Boltzmann equation in PET-OMat, on a structure that the potential relaxed and DFT didn't predicts that Mg<sub>2</sub>FeWO<sub>6</sub> (R3) (temperature: 300) has a mean lattice thermal conductivity at 300 K by the Boltzmann equation in a learned potential of 4.53 W/(m K), a lattice thermal conductivity in its best direction at 300 K by the Boltzmann equation in a learned potential of 4.68 W/(m K), a lattice thermal conductivity in its worst direction at 300 K by the Boltzmann equation in a learned potential of 4.46 W/(m K), a ratio of the best direction's lattice thermal conductivity to the worst's at 300 K by the Boltzmann equation in a learned potential of 1.05, a mean lattice thermal conductivity with one isotope of each element at 300 K by the Boltzmann equation in a learned potential of 4.55 W/(m K) and a mean width of the phonons, as a share of their frequency, at 300 K by the Boltzmann equation in a learned potential of 2.39 %.
HSE06 predicts that Zn<sub>3</sub>BeS<sub>4</sub> (I-42m) has a theoretical band gap of 4.01 eV.
optB86b-vdW gives Sn<sub>4</sub>As (R-3m) a theoretical band gap of 0.00 eV.
r2SCAN gives ZnAu<sub>2</sub>O<sub>4</sub> (I4<sub>1</sub>/amd) a shear modulus of 29 GPa and a Young's modulus of 78 GPa.
r2SCAN+rVV10 predicts that β-GeS2 (P21/c) has a bulk modulus of 15 GPa. In experiments on GeS2 (amorphous), the bulk modulus is 13.5 GPa.
r2SCAN predicts that AcZn2 (P63/mmc) has a shear modulus of 24 GPa and a Young's modulus of 63 GPa.
r2SCAN+rVV10 predicts that SbAs<sub>2</sub>Se<sub>6</sub> (C2/c) has a bulk modulus of 29 GPa.
r2SCAN+rVV10 predicts that ordered SnSe<sub>0.75</sub>S<sub>0.25</sub> (R-3m) has an energy above competing phases of 69 meV/atom.
r2SCAN+rVV10 predicts that Sr<sub>11</sub>O<sub>8</sub> (R-3m) has a density of 4.45 g/cm³, an energy above competing phases of 68 meV/atom, a cohesive energy of 4.82 eV/atom and a states at Fermi level of 0.20 per eV per atom.
PBEsol gives TaCu<sub>3</sub> (P4/mmm) a formation energy of 0.05 eV per atom.
r2SCAN predicts that In4Se5 (I4/m) has a bulk modulus of 53 GPa.
r2SCAN predicts that Hf<sub>5</sub>O<sub>2</sub>N<sub>5</sub> (C2/m) has a density of 11.86 g/cm³, an energy above competing phases of 60 meV/atom, a cohesive energy of 7.44 eV/atom and a states at Fermi level of 0.08 per eV per atom.
r2SCAN+U gives delafossite SmCuO<sub>2</sub> a volume of 16.5 Å³ per atom. In the lab, it shows a volume of 16.51 Å³/atom (diffraction).
HSE06 predicts that MgSnVO<sub>3</sub>F<sub>3</sub> (P2<sub>1</sub>/c) (remark: without scattering by spins) has a lattice thermal conductivity along a at 300 K by the Boltzmann equation in HSE06 of 7.45 W/(m K), a lattice thermal conductivity along b at 300 K by the Boltzmann equation in HSE06 of 9.54 W/(m K), a lattice thermal conductivity along c at 300 K by the Boltzmann equation in HSE06 of 11.32 W/(m K), a mean lattice thermal conductivity with one isotope of each element at 300 K by the Boltzmann equation in HSE06 of 9.57 W/(m K) and a lattice thermal conductivity in its best direction at 300 K by the Boltzmann equation in HSE06 of 11.52 W/(m K).
r2SCAN predicts that NbZn2Al (P4/mmm) has a formation energy of -0.33 eV per atom.
r2SCAN+rVV10 gives Rb<sub>2</sub>(SeH)I (R3m) a density of 3.45 g/cm³, an energy above competing phases of 10 meV/atom and a cohesive energy of 2.81 eV/atom.
first-order quasi-harmonic phonons in HSE06 (with r2SCAN's k-mesh correction) gives Y<sub>3</sub>GaTe<sub>6</sub> (Cmc2<sub>1</sub>) a volume at 300 K with vibrations by HSE06 of 32.80 Å³ per atom and a share of the positive part of the expansion at 300 K that modes with a negative Grüneisen parameter cancel, by HSE06 of 0.00 %.
r2SCAN gives ilmenite-type NaNbO<sub>3</sub> a static dielectric constant of 14.1. In the lab, NaNbO3 (perovskite, Pbcm) shows a static permittivity of 350.
r2SCAN gives Hf<sub>2</sub>SiAsTe<sub>2</sub> (P-4m2) a formation energy of -0.83 eV per atom.
r2SCAN+rVV10 predicts that KAu<sub>8</sub>Ga<sub>14</sub> (I4/mmm) has a formation energy of -0.22 eV per atom.
r2SCAN gives a (210)-oriented surface of cubic perovskite BaNbO<sub>3</sub> (Pm-3m) a surface energy of 1.46 J/m².
r2SCAN predicts that a (10-17)-oriented surface of KZrS<sub>2</sub> (R-3m) has a surface energy of 0.44 J/m².
r2SCAN+rVV10 gives CdTe<sub>3</sub> (C2/c) a theoretical least direct gap of 0.47 eV.
r2SCAN predicts that BaCa<sub>2</sub>O<sub>3</sub> (P-3m1) has a lattice thermal conductivity along a at 300 K by the Boltzmann equation in r2SCAN of 4.32 W/(m K), a lattice thermal conductivity along b at 300 K by the Boltzmann equation in r2SCAN of 4.32 W/(m K), a lattice thermal conductivity along c at 300 K by the Boltzmann equation in r2SCAN of 3.28 W/(m K), a free path beyond which half of the heat is carried at 300 K by the Boltzmann equation in r2SCAN of 9.5 nm, a mean lattice thermal conductivity with one isotope of each element at 300 K by the Boltzmann equation in r2SCAN of 3.99 W/(m K) and a share of the heat-carrying phonons' scattering that is by four-phonon collisions at 300 K by the Boltzmann equation in r2SCAN of 9.8 %.
PBEsol predicts that Sc<sub>4</sub>MgHfOs<sub>4</sub> (P4/m) has a density of 11.13 g/cm³ and a states at Fermi level of 0.51 per eV per atom.
r2SCAN+rVV10 predicts that InMoTe<sub>2</sub>Br (Pca2<sub>1</sub>) has a magnetic moment of 0.00 μB per atom.
r2SCAN predicts that Au4Be3 (R3) has a formation energy of -0.07 eV per atom.
r2SCAN gives La<sub>2</sub>Hf<sub>2</sub>O<sub>5</sub>S<sub>2</sub> (I4/mmm) (temperature: 300) a lattice thermal conductivity along c at 300 K by the Boltzmann equation in r2SCAN of 4.73 W/(m K).
r2SCAN+rVV10 gives Sc<sub>3</sub>SbTe<sub>2</sub> (Immm) a volume of 25.2 Å³ per atom.
r2SCAN+D4 gives Hf2TeO6 (P21/c) a shear modulus of 60 GPa and a Young's modulus of 154 GPa.
HSE06 predicts that Hf<sub>3</sub>Zr<sub>4</sub>GeO<sub>16</sub> (P-42m) has a volume of 10.9 Å³ per atom.
HSE06 gives MgCdTe4 (R-3) a theoretical band gap of 1.42 eV.